Simulation summary

MACE-MPA-0 (machine-learned potential) predicts that Mn6B2Si [Immm] has an average volume per atom of 9.8 Å3/atom.

r²SCAN gives K2NaLaF6 [I4/m] (-1.5% biaxial strain in the (001) plane) an electron effective mass m* of 0.56 m_0.

GGA-PBEsol gives GdSbO4 [I4_1/a] (remark: without LO-TO splitting) a highest optical phonon frequency at Γ of 697 cm^-1.

HSEsol+SOC gives C4H8N12S6 [P2_1/c] (remark: doubtful) a mh* (harmonic average over directions) of 1.733 m_0.

r²SCAN+D3(BJ) predicts that CF5NS2 [P-1] (+1% biaxial strain in the (100) plane) has a total energy per atom referenced to zero strain of -0.298 meV/atom and a direction-averaged in-plane stress σip (positive for tension) of 0.203 GPa.

EAM (force field) predicts that Ta4W2Mo3 [P-3m1] has an average volume per atom of 16.7 Å3/atom.

HSE12 gives Bi7SbS12 [Pm] a computed minimum direct band gap of 2.217 eV.

GGA-PBEsol predicts that CaRhO6Br [P312] (remark: without LO-TO splitting) has a highest optical phonon frequency at Γ of 683 cm^-1.

GGA-PBEsol predicts that RhCo3Ni2 [Amm2] (+2.4% biaxial strain in the (001) plane) has a D(E) averaged from about 0.2 eV below to about 0.2 eV above EF of 0.912 states/eV per atom, a near-EF spin polarization of -58.41 %, a largest on-site spin moment of 1.814 Bohr magnetons and a direction-averaged in-plane stress σip (positive for tension) of 9.040 GPa.

r²SCAN gives ordered Ta0.625Nb0.375 [P4/mmm] (-0.75% biaxial strain in the (001) plane) a D(E) averaged from about 0.2 eV below to about 0.2 eV above EF of 1.373 states/eV per atom and a direction-averaged in-plane stress σip (positive for tension) of -1.963 GPa.

GGA-PBEsol gives CaPtSb2 [P4/nmm] (on the lattice of CaNiSb2) a D(E) averaged from about 0.2 eV below to about 0.2 eV above EF of 0.475 states/eV per atom.

HSE gives scheelite-type yttrium orthovanadate an average volume per atom of 11.8 Å3/atom. Measurements on YVO4 (I41/amd) find a volume of 13.28 Å³/atom (diffraction).

DFT-LDA predicts that HfV2C2 [Immm] has a D(E) averaged from about 0.2 eV below to about 0.2 eV above EF of 0.351 states/eV per atom.

DFT-LDA gives Rh4InAl3 [P4/mmm] a D(E) averaged from about 0.2 eV below to about 0.2 eV above EF of 0.351 states/eV per atom.

DFT-LDA predicts that C4H12Br4FeAs [F-43m] (+1.5% shear strain between [001] and [110]) has a total magnetic moment per atom of 0.23 Bohr magnetons per atom.

HSE predicts that Ca2YS3 [P-3m1] has a frequency of the lowest Γ-point optical mode (negative values denote imaginary frequencies) of 119.8 cm^-1.

r²SCAN gives Nb4Ru2CoCu [Amm2] an average volume per atom of 15.2 Å3/atom.

LDA+U+SOC gives gadolinium vanadate (GdVO4) [I4_1/amd] (-1.5% biaxial strain in the (100) plane) a total magnetic moment per atom of 1.16 Bohr magnetons per atom.

r²SCAN predicts that NiPd2Sn4 [Cm] (-4.5% biaxial strain in the (010) plane) has a longest Ni–neighbour distance in the first coordination sphere of 2.797 Å and an εzz (z normal to the (010) plane) of 5.199 %.

GGA-PBEsol gives CdMnAu2 [Fm-3m] a total magnetic moment per atom of 1.03 Bohr magnetons per atom.

GGA-PBEsol predicts that indium bismuthide (InBi) [P4/nmm] (+2% uniaxial strain along [110]) has an average volume per atom of 29.3 Å3/atom. Measurements on unstrained InBi (P4/nmm) find a volume of 29.88 Å³/atom (diffraction).

r²SCAN gives Sr2Au3AlPb4 [P-4m2] (on the lattice of Sr2Au3AlGe4) a D(E) averaged from about 0.2 eV below to about 0.2 eV above EF of 0.310 states/eV per atom.

GGA-PBEsol gives a 2D form of CoCrS2Br2 (+2% uniaxial strain along a shortest lattice vector, other dimensions held) a total magnetic moment per atom of 0.50 Bohr magnetons per atom.

PET-OMat-S (machine-learned potential) predicts that ordered Mg0.25Cd0.75S0.25Te0.75 [P3m1] has an average volume per atom of 32.9 Å3/atom.